Computed values

GeSiO4 (No. 164), at 4 GPa
functional: HSE06@PBE
calculated smallest direct gap: 5.940 eV

FeCoNi2B4 (iron cobalt nickel boride) (No. 25), +3% shear strain between [100] and [010]
functional: PBE
mean distance to the nearest neighbour: 1.952 Å
shortest distance from Fe to its first shell of neighbours: 2.076 Å
longest distance from Fe to its first shell of neighbours: 2.175 Å

Ge3C (No. 115), +2.4% biaxial strain in the (110) plane
functional: PBEsol
remark: doubtful
energy relative to the unstrained cell: 10.35 meV/atom

WMoTe4 (tungsten molybdenum telluride) (No. 187)
functional: PET-OMat-S+D3(BJ) (machine-learned potential)
formation energy: -0.18 eV per atom

Ge2SiN4 (No. 6), +2% biaxial strain in the (001) plane
functional: SevenNet-l3i5+D3(BJ) (machine-learned potential)
volume: 12.0 Å³ per atom

Mg3ZnO4 (C2/m), +2.25% shear strain between [100] and [010]
functional: rigid-ion Morse (force field)
energy relative to the unstrained cell: 1.461 meV/atom
shear stress: 2.213 GPa

NaSbTe2 (R-3m), +1.2% uniaxial strain along [0001]
functional: LDA
volume: 29.9 Å³ per atom

Ta-Nb-Sn compound Ta3Nb3Sn2 (No. 25), +2% uniaxial strain along [100], other dimensions held
functional: PBEsol
density of states within about 0.2 eV of the Fermi level: 1.242 states/eV per atom
energy relative to the unstrained cell: 6.418 meV/atom
uniaxial stress, positive in tension: 5.342 GPa

Sc4BN5 (No. 12)
functional: PBE
volume: 10.6 Å³ per atom

Sr2BiNbO6 (strontium bismuth niobium oxide) (No. 25)
functional: LDA
calculated smallest direct gap: 2.111 eV

In2AsSb (No. 156), at 4.5 GPa
functional: PBEsol
lowest optical phonon at the zone centre (negative if imaginary): 19.75 cm⁻¹

LaPrCl6 (P-6)
functional: HSE06
magnetic moment: 0.25 μB per atom

HfZrNb2O8 (hafnium zirconium niobium oxide) (No. 21)
functional: r2SCAN
remark: doubtful
density of states within about 0.4 eV of the Fermi level: 0.500 states/eV per atom

Mo2S3Se (P-3m1), P-3m1 order with 5% unlike pairs
functional: PBE+D3(BJ)
energy relative to the P3m1 order: 1.295 meV/atom

wurtzite AlN (P63mc)
functional: SevenNet-l3i5 (machine-learned potential)
bulk modulus: 198 GPa
measured: bulk modulus 202 GPa (wurtzite)

HfTaNb2N4 (hafnium tantalum niobium nitride) (No. 166)
functional: LDA
remark: doubtful: it includes the strain energy of another functional's geometry
formation energy: -1.83 eV per atom

GeC5Si2 (No. 8), +2% uniaxial strain along [100]
functional: mBJ
calculated smallest direct gap: 2.398 eV

epsilon-TiH2 (No. 139), +0.8% biaxial strain in the (001) plane
functional: r2SCAN
volume: 7.2 Å³ per atom
measured: unstrained TiH2 (I4/mmm): volume 7.25 Å³/atom (diffraction)

LiAgSnSb2 (lithium silver tin antimonide) (No. 115)
functional: WC
lowest optical phonon at the zone centre (negative if imaginary): 29.74 cm⁻¹

cubic BaTiO3 (Pm-3m)
functional: PBE
volume: 13.0 Å³ per atom
measured: volume 12.89 Å³/atom (diffraction)

Ga2AsSb (No. 115), on the lattice of In2AsSb
functional: LDA
bulk modulus: 20 GPa

MgAg2SiTe4 (Ama2)
functional: PBE
remark: doubtful: it includes the strain energy of another functional's geometry
energy relative to the I-4 order: 99.58 meV/atom

Cu-In-Sn compound CuIn2Sn2 (No. 15)
functional: PBEsol
formation energy: -0.02 eV per atom

TiSiO4 (F-43m)
functional: RPBE
volume: 21.3 Å³ per atom